Calculated properties

GeHf2N4 in Pm / PBE (remark: doubtful: it includes the strain energy of another functional's geometry) / formation energy per atom: -1.09 eV per atom
hexagonal zinc germanium nitride in P-6m2 / PBE+D3(BJ) / atomic volume: 13.0 Å^3/atom [observed: ZnGeN2 (Pna21): volume 11.40 Å³/atom (diffraction)]
cubic PbGe in F-43m / MS2 / N(E) within ~0.2 eV of EF: 0.153 states/eV per atom / Fermi velocity averaged over the Fermi surface: 8.165 10⁵ m/s
rhombohedral PtFe3SiS2 in R-3m, on the lattice of PtCo3SiS2 / PBEsol / calculated bandgap energy: 0.00 eV
orthorhombic BaSrNiO3 in Imm2, at 3 GPa / PBEsol / maximum local spin moment: 0.107 μ_B
hexagonal Cr2PBi in P-6m2 / r²SCAN+rVV10 / N(E) within ~0.2 eV of EF: 0.474 states/eV per atom / Fermi velocity averaged over the Fermi surface: 4.082 10⁵ m/s / DOS spin polarization near EF: 12.65 % / maximum local spin moment: 3.365 μ_B
Na6GeS in P-6m2, at 1 GPa / PBE / calculated bandgap energy: 0.00 eV
InGa2N3 in P3m1, +2.4% uniaxial strain along [1-100], other dimensions held / MACE-MPA-0 (machine-learned potential) / elastic strain energy: 5.340 meV atom⁻¹ / uniaxial stress (+ tensile, − compressive): 5.311 GPa
Mn3OF5 in P-1, +4.5% biaxial strain in the (001) plane, other dimensions held / PBEsol (remark: not the ground state) / N(E) within ~0.4 eV of EF: 0.178 states/eV per atom / DOS spin polarization near EF: 99.99 % / maximum local spin moment: 4.154 μ_B / elastic strain energy: 34.26 meV atom⁻¹ / average in-plane stress (σxx + σyy)/2 (tensile > 0): 8.752 GPa
tetragonal HfZr2SiO8 in I-4 / LDA (remark: doubtful: it includes the strain energy of another functional's geometry) / formation energy per atom: -3.79 eV per atom
monoclinic RbFePBr in Cc / PBE (remark: doubtful) / N(E) within ~0.2 eV of EF: 0.621 states/eV per atom
CdCl2-type nickel(II) chloride, +1% biaxial strain in the (0001) plane / LDA (VWN) / maximum local spin moment: 1.417 μ_B [observed: unstrained NiCl2 (CdCl2 type, R-3m): ordered moment 2.11 μB (for Ni)]
orthorhombic TiTaCo2Al8 in Imm2, +3% biaxial strain in the (001) plane, other dimensions held / PBEsol / total magnetic moment per atom: 0.06 μB/atom
Al3InP4 in P-43m, +1% biaxial strain in the (001) plane / SevenNet-l3i5 (machine-learned potential) / elastic strain energy: 1.451 meV atom⁻¹ / average in-plane stress (σxx + σyy)/2 (tensile > 0): 1.040 GPa
monoclinic WGeSi in Cm, -4.5% uniaxial strain along [010] / PBEsol / atomic volume: 13.9 Å^3/atom
tetragonal RuCoAl2 in P4/mmm / PBEsol / B0: 204 GPa
hexagonal ordered Si0.5Sn0.5 in P63mc / HSE06 / calculated direct gap Eg,dir: 0.665 eV
cubic CdAg6Cl8 in Fm-3m / GFN1-xTB (tight binding) / Hill shear modulus: 11.82 GPa / E_Hill: 33.11 GPa / elastic tensor component C11: 91.43 GPa / elastic tensor component C12: 37.47 GPa / elastic tensor component C44: 6.29 GPa
SiGe in Cm, +3% biaxial strain in the (001) plane, other dimensions held / CHGNet 0.3.0 (machine-learned potential) / elastic strain energy: 13.42 meV atom⁻¹ / average in-plane stress (σxx + σyy)/2 (tensile > 0): 2.985 GPa
AuSbSe2 in P3m1 / PBEsol / atomic volume: 28.5 Å^3/atom
orthorhombic W3GeSi5 in Fmm2, at 5 GPa / PBEsol / calculated bandgap energy: 0.00 eV
trigonal ScCu2InO4 in P-3m1, +2% uniaxial strain along [1-100], other dimensions held / PBE / elastic strain energy: 2.822 meV atom⁻¹ / uniaxial stress (+ tensile, − compressive): 3.479 GPa
SiC in Cm / PBE / lattice parameter a: 10.97 Å / length of lattice vector b: 2.806 Å / c: 4.540 Å / density ρ: 3.136 g/cm^3 / average nearest-neighbor distance ⟨dNN⟩: 1.752 Å / conventional unit cell angle β: 114.3 deg [observed: SiC (α (6H), P63mc): density 3.2 g/cm³]
cubic silver tantalate, +3% biaxial strain in the (001) plane / GW (G0W0 from PBE) / calculated direct gap Eg,dir: 3.446 eV
hafnium trisulfide, two-dimensional (2D) nanosheet, +1.6% biaxial strain in its plane / HSE06 / E_vac − E_VBM: 6.56 eV
In3GaAs2Sb2 in R3m, -0.5% uniaxial strain along [11-20] / vdW-DF-cx / atomic volume: 30.8 Å^3/atom
monoclinic LuBiTa2Se8 in Cm / PBE / CBM effective mass: 0.37 m₀
WPCl, two-dimensional (2D) nanosheet, +4% biaxial strain in its plane / PBE (remark: doubtful) / E_vac − E_VBM: 6.03 eV
rhombohedral NiAgCu2 in R3m, -2% uniaxial strain along [0001] / PBE / atomic volume: 13.1 Å^3/atom
cubic MnFePt6 in Fm-3m / PBEsol / N(E) within ~0.2 eV of EF: 0.917 states/eV per atom / DOS spin polarization near EF: -3.82 % / maximum local spin moment: 3.754 μ_B
monoclinic PtNiGeSi in P21/m, +4.5% shear strain between [001] and [010] / r2SCAN / N(E) within ~0.2 eV of EF: 0.350 states/eV per atom
ScTeCl, two-dimensional (2D) nanosheet, +3% biaxial strain in its plane / PBEsol (remark: without LO-TO splitting) / top zone-centre optical mode: 281 1/cm